Formula & Symmetry & Case & Method & Remark & Highest Γ-point phonon frequency [1/cm] & experiment \\
\hline
AsGaN$_2$ & P3m1, #156 & - & PBEsol & without LO-TO splitting & 737 & - \\
AlRu$_2$Ta & P4/mmm, #123 & - & vdW-DF-C09 & without LO-TO splitting & 366 & - \\
BiSbSe$_3$ & Cm, #8 & - & PET-OMat-S+D3(BJ) (machine-learned potential) & without LO-TO splitting & 200 & - \\
Li$_2$NbO$_6$Sb & P4/mmm, #123 & - & PBEsol & without LO-TO splitting & 890 & - \\
NbO$_6$Rb$_2$Ta & P4/mmm, #123 & - & PBE & without LO-TO splitting & 729 & - \\
B$_3$Ga$_2$InN$_6$ & P3m1, #156 & - & PET-MAD-S 1.6 (machine-learned potential) & without LO-TO splitting & 1241 & - \\
trigonal Bi$_2$Mg$_3$ & - & - & PBEsol & without LO-TO splitting & 232 & - \\
Hf$_3$NbO$_8$ & I$\bar{4}$2m, #121 & - & revPBE & without LO-TO splitting & 681 & - \\
CdCl2 & R-3m & - & LDA & without LO-TO splitting & 233 & - \\
YScAl2N4 & P2/m & - & SevenNet-0 (machine-learned potential) & without LO-TO splitting & 725 & - \\
Al$_2$AsGaSb$_2$ & Cm, #8 & - & MACE-MPA-0 (machine-learned potential) & without LO-TO splitting & 309 & - \\
Pb$_2$Y & P6/mmm, #191 & - & PBEsol & without LO-TO splitting & 97 & - \\
HfO$_4$V & Pmc2$_1$, #26 & - & PET-OMat-S (machine-learned potential) & without LO-TO splitting & 938 & - \\
AlAsGaSb & P3m1, #156 & +1% biaxial strain in the (0001) plane & PBEsol & without LO-TO splitting & 315 & - \\
Ga$_2$N$_3$Y & C2/c, #15 & - & PET-OMat-S (machine-learned potential) & without LO-TO splitting & 631 & - \\
MgO & Fm-3m & +3% biaxial strain in the (001) plane, other dimensions held & PBE & without LO-TO splitting & 374 & unstrained MgO (rocksalt, Fm-3m): highest zone-centre phonon = 396 cm⁻¹ (single crystal, 300 K, infrared spectroscopic ellipsometry) \\
1T-Se$_2$Ti & - & -2.4% biaxial strain in the (0001) plane & r2SCAN+rVV10 & without LO-TO splitting & 323 & - \\
LaNaO$_6$Zr$_2$ & Amm2, #38 & - & r2SCAN+D3(BJ)-ATM & without LO-TO splitting & 774 & - \\
Mg2AuAg & Fm-3m & - & PET-OMAD-S (machine-learned potential) & without LO-TO splitting & 254 & - \\
GeRu$_2$Si & P2$_1$, #4 & +0.75% uniaxial strain along [010] & PBE & without LO-TO splitting & 411 & - \\
Cd$_2$MgS$_4$Sn & P3m1, #156 & - & PET-OMat-S (machine-learned potential) & without LO-TO splitting & 328 & - \\
HgS & F$\bar{4}$3m, #216 & on the lattice of HgSe & r2SCAN & doubtful; without LO-TO splitting & 100 & HgS (F-43m): highest zone-centre phonon = 177 cm⁻¹ (film, optical spectra) \\
fluorite-type F$_2$Hg & - & at 5 GPa & PBEsol & without LO-TO splitting & 261 & - \\
GaInSb$_2$ & P3m1, #156 & - & LDA & without LO-TO splitting & 212 & - \\